1. rock-salt BaO: DFT-PBE longitudinal sound velocity v_l (polycrystalline) 4.445 km/s, v_t (polycrystal) 2.448 km/s, Debye characteristic temperature from elastic data 291.5 K [observed: longitudinal speed of sound 4.489 km/s (rock salt, 280 K, adiabatic, Hill average of single-crystal constants, ultrasonic pulse), transverse speed of sound 2.436 km/s (rock salt, single crystal, 298 K, Hill average from single-crystal constants, ultrasonic pulse), Debye temperature 320 K]
2. Al3GaAs3Sb [Pm, #6]: DFT-PBEsol longitudinal sound velocity v_l (polycrystalline) 5.215 km/s, v_t (polycrystal) 2.951 km/s, Debye characteristic temperature from elastic data 337.2 K
3. cubic diamond (C): SevenNet-0 (machine-learned potential) longitudinal sound velocity v_l (polycrystalline) 14.71 km/s, v_t (polycrystal) 8.849 km/s, Debye characteristic temperature from elastic data 1632 K [observed: longitudinal speed of sound 18.15 km/s (295 K, Voigt-Reuss-Hill average of measured elastic constants), transverse speed of sound 12.3 km/s (diamond), Debye temperature 1860 K (diamond, approximate)]
4. InGaAl4B2P8 [Pm, #6]: PET-OMat-S (machine-learned potential) longitudinal sound velocity v_l (polycrystalline) 7.152 km/s, v_t (polycrystal) 4.107 km/s, Debye characteristic temperature from elastic data 510.2 K